Calculated properties

PBEsol run on Cd6ZnS7 (space group P1, No. 1) finished: lattice constant a = 4.065 Å, b-axis lattice constant = 9.127 Å, c = 9.989 Å
r²SCAN run on Ta4N5 (space group I4/m, No. 87) finished: lattice constant a = 6.861 Å, c = 4.269 Å [measured: a = 6.835, c = 4.272 Å]